First-principles data

Task: estimate the rVV10 result for trigonal GeSnS2Te2 in P3m1, No. 156 (lattice fixed to that of TiSnS2Te2) (remark: without LO-TO splitting).
Answer: highest optical phonon frequency at Γ 304 cm-1

Task: estimate the PET-OMat-S (machine-learned potential) result for LaIrSi3 in I4mm (remark: without LO-TO splitting).
Answer: highest optical phonon frequency at Γ 375 cm-1

Q: What does HISS give for monoclinic Mg3Nb2O8 in C2/m, No. 12 (uniaxial strain ε = -3% along [001]) (remark: without LO-TO splitting)?
A: The highest optical phonon frequency at Γ is 902 cm-1.

Q: What does r2SCAN give for tetragonal ZnMg4Se2Te3 in I-4m2, No. 119 (remark: without LO-TO splitting)?
A: The highest optical phonon frequency at Γ is 311 cm-1.

Q: What does MACE-MPA-0 (machine-learned potential) give for tetragonal ordered Ba0.8Sr0.2O in I4/m, No. 87 (remark: without LO-TO splitting)?
A: The highest optical phonon frequency at Γ is 285 cm-1.

Q: What does HSE06 give for cubic VRhSb in F-43m, No. 216 (P = 2.5 GPa) (remark: doubtful: the cells may be in different spin or electronic states, so their differences needn't come from the stated change; without LO-TO splitting)?
A: The highest optical phonon frequency at Γ is 200 cm-1.

Task: estimate the HSE06 result for TaCuGaAl in Pmmm (remark: without LO-TO splitting).
Answer: highest optical phonon frequency at Γ 351 cm-1

Task: estimate the LDA result for fluorite-type PtAl2 in Fm-3m, No. 225 (uniaxial strain ε = -3.6% along [001]) (remark: without LO-TO splitting).
Answer: highest optical phonon frequency at Γ 339 cm-1

Q: What does PBEsol give for MgCd4O5 in I-4 (-1.5% uniaxial strain along [001]) (remark: without LO-TO splitting)?
A: The highest optical phonon frequency at Γ is 506 cm-1.

Q: What does PBEsol give for monoclinic BiInS3 in P21/m, No. 11 (+1.6% equibiaxial strain in (010)) (remark: without LO-TO splitting)?
A: The highest optical phonon frequency at Γ is 283 cm-1.

Q: What does PET-OMAD-S (machine-learned potential) give for trigonal W3MoAl2C2 in P3m1, No. 156 (remark: without LO-TO splitting)?
A: The highest optical phonon frequency at Γ is 673 cm-1.

Q: What does rVV10 give for monoclinic SbS2 in C2, No. 5 (lattice fixed to that of AsS2) (remark: without LO-TO splitting)?
A: The highest optical phonon frequency at Γ is 468 cm-1.

Q: What does PBEsol give for orthorhombic Ga2O3 in Pbcn, No. 60 (+1% equibiaxial strain in (100)) (remark: without LO-TO splitting)?
A: The highest optical phonon frequency at Γ is 692 cm-1.
Experiment gives unstrained Ga2O3 (monoclinic beta, C2/m) a highest zone-centre phonon of 766.7 cm⁻¹ (single crystal, 300 K, Raman scattering).

Task: estimate the MACE-MPA-0 (machine-learned potential) result for tetragonal Nb3Ru4Cu in I4/mmm, No. 139 (remark: without LO-TO splitting).
Answer: highest optical phonon frequency at Γ 234 cm-1

Task: estimate the PBEsol result for rhombohedral Mg3Zn2Se2Te3 in R3m, No. 160 (remark: without LO-TO splitting).
Answer: highest optical phonon frequency at Γ 317 cm-1

Q: What does r2SCAN give for monoclinic CsVI6 in C2/m, No. 12 (remark: doubtful: it relaxed to a cell whose proportions differ from the given one's by over 8%; without LO-TO splitting)?
A: The highest optical phonon frequency at Γ is 223 cm-1.

Task: estimate the PBEsol result for Ti3MoRu2 in P4/mmm (remark: without LO-TO splitting).
Answer: highest optical phonon frequency at Γ 348 cm-1

Q: What does HSE06 give for hexagonal Ca4N2ClI in P-6m2, No. 187 (P = 4 GPa) (remark: without LO-TO splitting)?
A: The highest optical phonon frequency at Γ is 524 cm-1.

Task: estimate the HSE06 result for monoclinic NiHf in P21/m, No. 11 (remark: without LO-TO splitting).
Answer: highest optical phonon frequency at Γ 219 cm-1

Q: What does r2SCAN+D3(BJ) give for rhombohedral PtSe2 in R-3m, No. 166 (P = 0.5 GPa) (remark: without LO-TO splitting)?
A: The highest optical phonon frequency at Γ is 232 cm-1.

Q: What does PBEsol give for tetragonal MgCu2GeSe4 in I-42m, No. 121 (uniaxial strain ε = +3% along [001]) (remark: without LO-TO splitting)?
A: The highest optical phonon frequency at Γ is 291 cm-1.

Task: estimate the r2SCAN result for orthorhombic Hg2GeO4 in Fddd, No. 70 (remark: without LO-TO splitting).
Answer: highest optical phonon frequency at Γ 782 cm-1

Task: estimate the PBEsol result for InAlN2 in R-3m (at 3 GPa) (remark: without LO-TO splitting).
Answer: highest optical phonon frequency at Γ 619 cm-1

Q: What does r2SCAN give for PbCd2S2Se in Cmc21 (remark: without LO-TO splitting)?
A: The highest optical phonon frequency at Γ is 287 cm-1.